DFT results

r2SCAN+rVV10 run on BeCdGe2As4 (space group No. 82) finished: r2SCAN Boltzmann-transport lattice thermal conductivity κ_l along the best-conducting direction at 300 K = 15.31 W/m-K
hybrid DFT (HSE06) run on RbAgHfTe3 (space group P21/m) finished: lattice thermal conductivity (LTC) along the highest-LTC direction, HSE06-BTE, 300 K = 1.32 W/m-K
anisotropic Eliashberg theory in r2SCAN run on Nb4C3 (space group No. 12), spin-orbit: if heavy finished: anisotropic Migdal–Eliashberg critical temperature T_c (r²SCAN, SOC-corrected where applicable) = 1.4 K
r2SCAN's bands fitted to HSE06's (with spin-orbit coupling) run on ordered Hg0.2Cd0.8Se (space group No. 160) finished: E_g used (HSE06+SOC) = 0.91 eV
DFT (r2SCAN) run on double perovskite Ba2LuTaO6 finished: E_f = -3.5 eV atom⁻¹
Boltzmann equation in r2SCAN run on ZnInAsSe (space group No. 160) finished: highest-to-lowest directional ratio of lattice thermal conductivity κ_l at 300 K obtained by solving the BTE with r2SCAN force constants = 1.03, smallest eigenvalue of the κ_L tensor at 300 K (r2SCAN-BTE) = 8.98 W/m-K, average frequency-normalised phonon broadening at 300 K at the r2SCAN level = 1.6 %, direction-averaged lattice contribution to the thermal conductivity at 300 K from Boltzmann transport theory at the r2SCAN level = 9.07 W/m-K
hybrid DFT (HSE06) run on YInO3 (space group No. 62) finished: calculated E_g (direct) = 4.30 eV, calculated band gap with SOC = 4.30 eV, volumetric mass density = 6.49 g/cm^3, E_compound − E_competing phases = 57 meV per atom [measured: YInO3 (P63cm): band gap = 3.8 eV (powder, diffuse reflectance edge)]
G0W0@r2SCAN, with spin-orbit coupling where it matters, averaged at 300 K, over all directions run on Ga2GeSe (space group No. 115), start: r²SCAN, carriers: holes finished: G₀W₀ mean hole effective mass m_h* = 0.317 m0
DFT (r2SCAN) run on ThHfN2 (space group No. 166) finished: E_f = -1.8 eV atom⁻¹
hybrid DFT (HSE06) run on ordered Ba0.5Sr0.5ZrO3 (space group No. 107) finished: V/N = 14 Å³ per atom
DFT (r2SCAN) run on ordered Cd0.25Zn0.75O (11-20) surface (space group No. 156) finished: surface energy per unit area = 0.9 J/m2
r2SCAN+rVV10, averaged at 300 K run on α-Zr(SO4)2 finished: direction-averaged hole mass = 6.63 m0
G0W0@r2SCAN run on Ag5Zn4Al (space group P4/mmm) finished: excited-electron lifetime at 2 eV from one-shot GW = 21.8 fs, G0W0 electron inelastic scattering length at 2 eV = 19.3 nm, G0W0 electron inelastic scattering length at 5 eV = 4.9 nm, G0W0 quasiparticle lifetime of holes 2 eV below the Fermi level = 14.3 fs, inelastic scattering length of holes at 2 eV in the G0W0 approximation = 15.3 nm
r2SCAN, from the Fermi surface run on Hf2CoAl8 (space group P4/mmm) finished: ⟨ω_p⟩ = 4.46 eV
DFT (r2SCAN) run on La2Pd15Ag2 (space group No. 166) finished: bulk modulus K = 145 GPa
LDA against the same mixture relaxed again run on Pd5Ga3 (space group No. 55), compare: mixture finished: LDA energy relative to the mixture of competing phases = 10 meV per atom